Calculated properties

At the rev-vdW-DF2 level, neutral titanium on the manganese site in MnNiTi2O6 (R3, no. 146) (40-atom supercell, referenced to the pure elements) (remark: doubtful: it includes the strain energy of another functional's geometry) shows a formation energy of -3.25 eV.
According to HSE06@PBE, a (110) slab of rutile ZnF2 (P42/mnm, no. 136) (t_film = 10.0 Å) has a theoretical minimum direct band gap of 5.518 eV. Measurements on bulk ZnF2 (P42/mnm) find a band gap of 7.0 eV.
At the revPBE level, epsilon-Ti2N (P42/mnm, no. 136) shows an atomic volume of 12.6 Å^3/atom. Measurements on it find a volume of 12.37 Å³/atom (diffraction).
According to HSE06, a (010) slab of LiCoF4 (P21/c, no. 14) (t_film = 9.6 Å) (remark: not the ground state) has an ionization energy of 10.33 eV.
At the LAK level, neutral germanium on the silicon site (next to 1 Ge, 2 Si and 1 Sn) in Sn3Si8Ge (P31m, no. 157) (36-atom supercell, referenced to the pure elements) (remark: doubtful: it includes the strain energy of another functional's geometry) shows a formation energy of -0.12 eV.
According to PBEsol, a neutral tellurium vacancy (3-fold site) in Sb4Se3Te3 (P-1, no. 2) (30-atom supercell, referenced to the pure elements) has a formation energy of 1.32 eV.
According to HSE06, a (0001) slab of Rh2O3 (R-3c, no. 167) (t_film = 9.4 Å) has a theoretical minimum direct band gap of 1.942 eV. Experiment gives bulk Rh2O3 (III, Pbca) a band gap of 1.2 eV.
According to PBE, a (101) slab of TiV4Si3 (I4/mcm, no. 140) (t_film = 4.2 Å) has an average DOS within approximately ±0.2 eV of the Fermi level of 0.962 states/eV per atom.
According to vdW-DF-cx, AgCuAl2O4 (P-6m2, no. 187) has a minimum optical phonon frequency ω_min at the Γ point (imaginary modes negative) of 38.09 cm⁻¹.
At the PBE level, arsenic on the carbon site in Li2Fe2CS (P4mm, no. 99) (1 of 4 replaced) (remark: doubtful: it includes the strain energy of another functional's geometry) shows a ΔE_sub of -1.37 eV.
At the PBEsol level, a neutral oxygen vacancy (site 3 of 4) in ZnSiO3 (Imm2, no. 44) (30-site supercell) shows an average displacement of first-nearest-neighbor atoms away from the defect site of -0.059 angstrom and a maximum host-atom displacement of 0.073 angstrom.
At the PBE+D3(BJ) level, a 2D sheet of TiMoSe4 (Pmma, no. 51) (2-layer) shows a cleavage energy Ecl of 0.58 J m⁻².